First-principles data

* TiHfO4 [P2_1/m]: HSE06 computed band-gap energy 4.5 eV; vs experiment: TiHfO4 (orthorhombic, Pbcn): optical gap = 3.42 eV (nanostructure, nanocrystalline sputtered film, allowed indirect transition, optical transmission)
* Al3Cu3NbTa [P4mm]: PBEsol lowest optical phonon frequency at Γ (imaginary shown as negative) 113.1 1/cm, phonon-limited basal-plane resistivity at 300 K 29.28 micro-ohm cm, 300 K lattice-scattering resistivity along c 65.38 micro-ohm cm, dimensionless electron–phonon coupling λel-ph 0.370, mean free path of electrons at 300 K 4.486 nm
* CdAsP [I2_12_12_1]: r2SCAN ΔEf -0.1 eV per atom
* Hg2PbMgS4 [I-42m]: r2SCAN direction-averaged hole mass mh (harmonic mean) 0.789 m0
* AgCo3C [Pm-3m]: r2SCAN (remark: doubtful) volume per atom 11 A^3/atom
* Rb2MnCl4Br2 [I4/mmm]: MN15-L (remark: doubtful) direction-averaged hole mass mh (harmonic mean) 1.518 m0
* SnTi2 [Cmmm]: SG4 volume per atom 18 A^3/atom; vs experiment: SnTi2 (P63/mmc): volume = 17.81 Å³/atom (diffraction)
* TaMo5 [Cmmm], at 10 GPa: HSEsol computed band-gap energy 0.0 eV
* MoLi3O3F3 [R3], at 3 GPa: DD-r²SCANH computed band-gap energy 7.6 eV
* InPt [R-3m]: r2SCAN DOS near EF (about ±0.4 eV) 0.338 states/eV per atom
* ZnPtScMg [F-43m]: optPBE-vdW lowest optical phonon frequency at Γ (imaginary shown as negative) 88.38 1/cm
* AlBN2 [R3m], +1.5% uniaxial strain along [0001]: r2SCAN lowest optical phonon frequency at Γ (imaginary shown as negative) 168.2 1/cm, mean κ_lat (T = 300 K) 34.06 W/m·K, 300 K lattice thermal conductivity (LTC) transverse to the c axis 36.74 W/m·K, average κL at 300 K (isotopically pure) 34.60 W/m·K